DFT results

Task: estimate the rev-vdW-DF2 result for ordered Hf₀.₂₅Ti₀.₇₅Se₂ (space group #164).
Answer: mean density of states in a window of roughly ±0.4 eV centred on EF 0.326 states/eV per atom and mixing enthalpy with respect to P3̄m1 HfSe₂ and P3̄m1 TiSe₂ 12.19 meV atom⁻¹

Q: What does HSE06 give for Fe₄Co₆NiPd₅ (space group #2)?
A: The mean density of states in a window of roughly ±0.4 eV centred on EF is 0.316 states/eV per atom, the electron spin polarization in an energy window around EF is -27.99 % and the maximum local spin moment is 3.256 Bohr magnetons.

Task: estimate the HSE12s result for a neutral Au vacancy in Mg3Pt2Au (space group P4/mmm) (54-atom cell) (remark: doubtful).
Answer: mean density of states in a window of roughly ±0.4 eV centred on EF 0.213 states/eV per atom

Task: estimate the HSE06 result for a lead atom occupying a nickel lattice site in B20 NiSi (25% Pb).
Answer: mean density of states in a window of roughly ±0.4 eV centred on EF 0.391 states/eV per atom

Task: estimate the HISS result for Sr2Pd3AlSi4 (space group C222).
Answer: mean density of states in a window of roughly ±0.4 eV centred on EF 0.290 states/eV per atom

Task: estimate the r2SCAN result for a copper atom occupying an iridium lattice site in Hf₂MnIr (space group #225) (1 in 8).
Answer: mean density of states in a window of roughly ±0.4 eV centred on EF 0.306 states/eV per atom

Task: estimate the r2SCAN result for a neutral La interstitial in LaPd4Al (space group Cmmm) (36-atom cell).
Answer: mean density of states in a window of roughly ±0.4 eV centred on EF 0.428 states/eV per atom

Task: estimate the PBEsol result for Ti₇Co₆ (space group #166).
Answer: mean density of states in a window of roughly ±0.4 eV centred on EF 1.113 states/eV per atom

Q: What does r2SCAN give for a neutral palladium vacancy in Y₂Pd₂Al (space group #127) (30-atom cell)?
A: The mean density of states in a window of roughly ±0.4 eV centred on EF is 0.604 states/eV per atom.

Task: estimate the r2SCAN-L result for an yttrium atom occupying a strontium lattice site in ordered Sr₂Sb₀.₅As₀.₅ (space group #123) (1 in 16) (remark: doubtful: the average over energy may be far from the value at the Fermi level itself, and can even change the other way).
Answer: mean density of states in a window of roughly ±0.4 eV centred on EF 0.540 states/eV per atom

Q: What does OFR2 give for an antimony atom occupying a silicon lattice site in MoNi₂Si₂ (space group #127) (1 in 12)?
A: The mean density of states in a window of roughly ±0.4 eV centred on EF is 0.303 states/eV per atom.

Q: What does r2SCAN+rVV10 give for ordered Hf₃In₀.₅Al₀.₅ (space group #123)?
A: The mean density of states in a window of roughly ±0.4 eV centred on EF is 0.775 states/eV per atom.

Q: What does PBEsol give for a vanadium atom occupying a hafnium lattice site in Hf₂IrNi₃Si₄ (space group #115) (1 in 8)?
A: The mean density of states in a window of roughly ±0.4 eV centred on EF is 0.373 states/eV per atom, the electron spin polarization in an energy window around EF is 6.90 %, the total spin magnetic moment of the cell is 1.034 Bohr magnetons and the maximum local spin moment is 1.220 Bohr magnetons.

Q: What does r2SCAN+SOC give for Rh₅PdSe₈ (space group #119)?
A: The mean density of states in a window of roughly ±0.4 eV centred on EF is 0.517 states/eV per atom.

In the lab, MgV2O4 (Fd-3m) shows an ordered moment of 0.47 μB (for V, the component along c, at a low temperature, by neutron diffraction, on a single crystal).
Task: estimate the MS-PBEl result for spinel MgV₂O₄ (space group #227) (remark: not the ground state).
Answer: mean density of states in a window of roughly ±0.4 eV centred on EF 0.483 states/eV per atom, electron spin polarization in an energy window around EF 99.21 % and maximum local spin moment 1.855 Bohr magnetons

Task: estimate the PBEsol result for a neutral zirconium-on-platinum antisite in Zr₂PtGa₃ (space group #194) (36-atom cell).
Answer: mean density of states in a window of roughly ±0.4 eV centred on EF 0.782 states/eV per atom